Simulation summary

formula  space group  case  experimental value  functional  remark  result
B20 MnSi  P213  -  C11 = 321 GPa (B20 cubic, 6.5 K), C12 = 84.95 GPa (cubic B20, single crystal, 34 K, resonant ultrasound spectroscopy), C44 = 126.4 GPa (cubic B20, single crystal, 34 K, resonant ultrasound spectroscopy)  MACE-MPA-0 (machine-learned potential)  -  shear modulus (Hill average) 120.1 GPa; Young's modulus (Hill average) 290.9 GPa; elastic constant C11 334.8 GPa; elastic constant C12 84.89 GPa; elastic constant C44 116.9 GPa; Poisson's ratio (Hill average) 0.212
LuV4Cu3O12  Im-3, no. 204  -  -  PET-OMat-S (machine-learned potential)  -  shear modulus (Hill average) 88.27 GPa; Young's modulus (Hill average) 232.0 GPa; elastic constant C11 346.5 GPa; elastic constant C12 138.7 GPa; elastic constant C44 79.15 GPa; Poisson's ratio (Hill average) 0.314
Ga2AlPAs2  P3m1, no. 156  -  -  MACE-MPA-0 (machine-learned potential)  -  shear modulus (Hill average) 38.16 GPa; Young's modulus (Hill average) 98.23 GPa; elastic constant C11 136.2 GPa; elastic constant C12 52.37 GPa; elastic constant C13 43.25 GPa; elastic constant C33 142.5 GPa
Zr2CdAl  P4/mmm, no. 123  lattice parameters set to Zr2ZnAl values  -  SevenNet-l3i5 (machine-learned potential)  doubtful: it relaxed to a cell whose proportions differ from the given one's by over 8%  shear modulus (Hill average) 27.75 GPa; Young's modulus (Hill average) 78.51 GPa; elastic constant C11 167.7 GPa; elastic constant C12 142.3 GPa; elastic constant C13 166.6 GPa; elastic constant C33 188.5 GPa